SnZrS4 (space group #82) by PET-OMAD-S (machine-learned potential) → bulk modulus 11 GPa
Cu2PdH2 (space group I4/mmm) by PET-MAD-S 1.6 (machine-learned potential) → bulk modulus 137 GPa
beta-AgLi (space group #221) by GGA-PBE → bulk modulus 42 GPa
TaWGe2Si2 (space group #123) by MACE-MPA-0 (machine-learned potential) → bulk modulus 177 GPa
aluminum nitride, (0001) biaxial strain, ε = -2% by GGA-PBEsol → bulk modulus 227 GPa [expt.: unstrained AlN (wurtzite, P63mc): bulk modulus = 220 GPa]
TaTiGe2 (space group #166) by GGA-PBEsol → bulk modulus 140 GPa
xenotime-type lutetium phosphate, at 12 GPa by GGA-PBEsol → bulk modulus 218 GPa [expt.: LuPO4 (I41/amd) at ambient pressure: bulk modulus = 169.3 GPa (Hill average of elastic constants measured by Brillouin scattering)]
Hf3TiN4 (space group P4/mmm) by GGA-PBEsol → bulk modulus 285 GPa
ordered Mg0.25Zn0.75O (space group #221) by GGA-PBEsol → bulk modulus 180 GPa
AlY2ScN4 (space group #65) by PET-OMAD-S (machine-learned potential) → bulk modulus 173 GPa
fluorite-type Ga2Au by GGA-PBEsol → bulk modulus 87 GPa
Li2CuSb (space group P63/mmc) by PET-OMAD-S (machine-learned potential) → bulk modulus 45 GPa
ordered Cd0.5Hg0.5Se (space group #156) by GGA-PBEsol → bulk modulus 52 GPa
Pb3Sr (space group #221) by GGA-PBEsol → bulk modulus 40 GPa
TiHfCP (space group P3m1) by GGA-PBEsol → bulk modulus 183 GPa
gallium nitride by GGA-PBEsol → bulk modulus 190 GPa [expt.: bulk modulus = 207 GPa (wurtzite, single crystal, X-ray diffraction)]
Pt5AlP (space group P4/mmm) by PET-OMAD-S (machine-learned potential) → bulk modulus 231 GPa
WTiGe2 (space group #99) by GGA-PBEsol → bulk modulus 173 GPa
ordered In0.5Al0.5N (space group #156) by GGA-PBEsol → bulk modulus 162 GPa
B19 Mg0.5Cd0.5 by PET-OMAD-S (machine-learned potential) → bulk modulus 49 GPa
AlCuTi (space group #107) by MACE-MPA-0 (machine-learned potential) → bulk modulus 128 GPa
WMoBa2O8 (space group #82) by PET-OMAD-S (machine-learned potential) → bulk modulus 60 GPa
Cd2MgS3 (space group #156) by GGA-PBEsol → bulk modulus 60 GPa
Ru2RhPt (space group P4mm) by PET-MAD-S 1.6 (machine-learned potential) → bulk modulus 258 GPa